{"formula": "W2Ti2S7Se", "sg": "P3m1, no. 156", "case": "(0001)-plane biaxial strain: +3%", "xc": "r²SCAN+SOC", "density of states within about 0.4 eV of the Fermi energy [states/eV per atom]": 0.307}
{"formula": "HfTiAl6", "sg": "P-6m2, no. 187", "xc": "HSE06", "density of states within about 0.2 eV of the Fermi energy [states/eV per atom]": 0.417}
{"formula": "TiFe2Co2Au", "sg": "Imm2, no. 44", "case": "(001)-plane biaxial strain: +2%", "xc": "rev-vdW-DF2", "remark": "doubtful", "net magnetic moment μ [Bohr magnetons per atom]": 1.1}
{"formula": "B5P2AsBiSb", "sg": "P1, no. 1", "xc": "GGA-PBEsol", "heat of formation [eV per atom]": 0.1}
{"formula": "LiFeSeS", "sg": "I212121, no. 24", "xc": "r²SCAN", "remark": "not the ground state; doubtful", "lowest q = 0 optical phonon frequency ν_opt (minus sign if imaginary) [cm⁻¹]": 74.85}
{"formula": "LiSrAs", "sg": "P63/mmc, no. 194", "xc": "AM05", "orientationally averaged effective hole mass (harmonic average) [m0]": 0.267}
{"formula": "gallium monoselenide (GaSe)", "sg": "C2/m, no. 12", "xc": "LDA", "volume [Å³ per atom]": 23, "lab value": "GaSe (P63/mmc): volume 24.13 Å³/atom (diffraction)"}
{"formula": "Mg2Zn3Se5", "sg": "I-4m2, no. 119", "xc": "optB86b-vdW", "remark": "doubtful: it includes the strain energy of another functional's geometry", "heat of formation [eV per atom]": -0.9}
{"formula": "BaSr3O4", "sg": "Cmmm, no. 65", "xc": "SCAN+rVV10", "heat of formation [eV per atom]": -3.0}
{"formula": "Ag7Si", "sg": "Fm-3m, no. 225", "xc": "HSE06", "computed E_gap [eV]": 0.0}
{"formula": "Ti3Mn2Fe", "sg": "P4/mmm, no. 123", "case": "(001)-plane biaxial strain: -3%", "xc": "LDA", "net magnetic moment μ [Bohr magnetons per atom]": 0.0}
{"formula": "ZrTaAu", "sg": "P4/nmm, no. 129", "xc": "SOGGA11", "density of states within about 0.4 eV of the Fermi energy [states/eV per atom]": 0.822}
{"formula": "Ca3Ga2As4", "sg": "C2/c, no. 15", "xc": "GGA-PBEsol", "remark": "doubtful", "ε_∞ (isotropic average)": 11.90, "direction-averaged n(0)": 3.449}
{"formula": "SnSi6C", "sg": "P-42m", "xc": "HSE06", "remark": "doubtful: it includes the strain energy of another functional's geometry", "heat of formation [eV per atom]": 0.3}
{"formula": "LaZrTaO6", "sg": "P42nm, no. 102", "xc": "GGA-PBEsol", "orientationally averaged effective hole mass (harmonic average) [m0]": 4.574}
{"formula": "Ta2GeSi3", "sg": "P4/nmm, no. 129", "case": "keeping the W2GeSi3 lattice", "xc": "GGA-PBEsol", "computed E_gap [eV]": 0.0, "lab value": "unstrained TaGe0.5Si1.5 (alloy): band gap 0 eV (metallic, no gap)"}